Calculated properties

orthorhombic ordered NaIn₀.₅Ga₀.₅Se₂ (Amm2) | sX-LDA | calculated direct band gap: 1.350 eV
tetragonal GaBN₂ (P-4m2), uniaxially strained by +2% along [110] | SCAN (remark: doubtful: the result may have an error that comes from the set-up or the analysis) | electron effective mass m*: 0.45 mₑ
trigonal ordered Cs₀.₅K₂.₅Sb (P3m1) | PET-OMAD-S (machine-learned potential) | mean atomic volume: 43.5 Å³ per atom
tetragonal Co₂VGeSi₂ (P4/mmm) | r2SCAN | average DOS within approximately ±0.2 eV of the Fermi level: 0.456 states/eV per atom | spin polarization near the Fermi level: -8.92 % | largest atomic spin magnetic moment: 0.538 μ_B
monoclinic Ru₄Ag₂CuNi₅ (Cm), Cm atomic arrangement with 44% mixed pairs | r2SCAN | unit-cell edge length a: 5.297 Å | b-axis length: 8.606 Å | lattice constant c: 7.053 Å | ρ_calc: 10.28 g/cm3 | average nearest-neighbor distance: 2.555 Å | angle between the a and c axes of the conventional cell: 100.8 deg
SrZrIrAl (F-43m) | WC | ν_VRH: 0.399 | longitudinal sound speed in the polycrystalline material: 4.120 km/s | polycrystalline shear wave velocity: 1.688 km/s | Debye temperature derived from elastic moduli: 212.9 K
TiTa2Mo (P4/mmm) | rMS-RPBEl (remark: doubtful: it includes the strain energy of another functional's geometry) | energy per atom referenced to the Fm-3m atomic arrangement: -20.54 meV/atom
orthorhombic BaCo₂Si (Pmmn) | PBEsol | formation enthalpy: -0.23 eV/atom
pyrochlore Y₂Ru₂O₇, -1% biaxial strain parallel to (001) | HSE06 (remark: doubtful: the run may have ended in a false, metastable or unconverged electronic or spin state) | largest atomic spin magnetic moment: 0.069 μ_B; vs expt.: unstrained Y2Ru2O7 (Fd-3m): ordered moment 1.36 μB (for Ru, roughly, by neutron scattering)
tetragonal Ti₂FePtCo₂Al₂ (P-4m2) | MS-B86bl | average DOS within approximately ±0.2 eV of the Fermi level: 0.346 states/eV per atom | spin polarization near the Fermi level: 99.84 % | largest atomic spin magnetic moment: 1.215 μ_B
tetragonal YScSe (P4/nmm), -1.6% biaxial strain parallel to (001) | PBEsol | average DOS within approximately ±0.2 eV of the Fermi level: 0.773 states/eV per atom | strain energy: 6.263 meV/atom | mean in-plane stress (negative in compression): -3.027 GPa
Pb5SSe4 (C2/m) | MS0 (remark: doubtful) | hole effective mass (harmonic mean over directions): 0.122 mₑ